At the r2SCAN level, HfZrTi2O8 in C222, no. 21 shows an atomic volume of 12.8 Å3/atom.
According to MACE-MPA-0 (machine-learned potential), ZnWO4 (zinc tungstate) in P2/c, no. 13 (under biaxial strain of -0.5% in the (001) plane) has an atomic volume of 11.5 Å3/atom. As measured, unstrained ZnWO4 (P2/c) has a volume of 11.07 Å³/atom (293 K, diffraction).
At the PBE level, FeB-type titanium monosilicide (under 7.5 GPa) shows a calculated band gap of 0.00 eV. When TiSi (Pnma) at ambient pressure is measured, the band gap is 0 eV (metallic, no gap).
At the PBE level, KSe4Cl in F-43m, no. 216 (under 4.5 GPa) shows a lattice parameter a of 9.419 Å, a density of 3.103 g/cm³, an average distance from each atom to its closest neighbor of 2.660 Å and a mean radius of the first coordination shell around the selenium site of 2.420 Å.
At the r2SCAN level, SiGe5N8 in Pm, no. 6 (under biaxial strain of +0.8% in the (001) plane) shows a strain energy of 1.741 meV/atom and a mean biaxial stress (tension positive) of 3.036 GPa.
At the r2SCAN level, rock salt yttrium monoselenide in Fm-3m, no. 225 (under biaxial strain of -2.4% in the (001) plane) shows a near-Fermi-level density of states (DOS, window half-width ≈ 0.2 eV) of 0.461 states/eV per atom, a mean magnitude of the group velocity on the Fermi surface of 8.824 10⁵ m/s, a strain energy of 21.03 meV/atom and a mean biaxial stress (tension positive) of -6.278 GPa.
According to PBE, Sr2ScTaO6 in P4/mmm, no. 123 (shear strain of +5.4% between the [110] and [001] directions) (remark: doubtful) has an electron band mass of 0.45 m₀.
According to HSE06, rhombohedral BaTiO3 in R3m (+0.8% biaxial strain in the (0001) plane) has a calculated band gap of 4.09 eV. In the lab, unstrained BaTiO3 (perovskite, P4mm) shows a band gap of 3.3 eV (approximate).
According to r2SCAN+D3(BJ), AgSe2NbO7 in Cmcm, no. 63 has a lattice parameter a of 10.69 Å, a length of lattice vector b of 7.765 Å, a c of 7.291 Å, a density of 5.165 g/cm³ and an average distance from each atom to its closest neighbor of 1.817 Å. Experimentally, AgSe2NbO7 (Cmcm) has a = 10.813, b = 7.792, c = 7.363 Å (293 K, diffraction, on the paper's own axes).
According to GFN1-xTB (tight binding), In2PAs in Pm, no. 6 (under biaxial strain of +0.5% in the (001) plane) has an atomic volume of 27.4 Å3/atom.
At the optB88-vdW level, AlNbC2 in P63mc shows an electron band mass of 0.33 m₀.
According to PBEsol+D3(BJ), PbHgSe2 in P-4m2 (remark: doubtful: the gap is so narrow that the bands may be crossed or inverted) has a calculated band gap of 0.04 eV.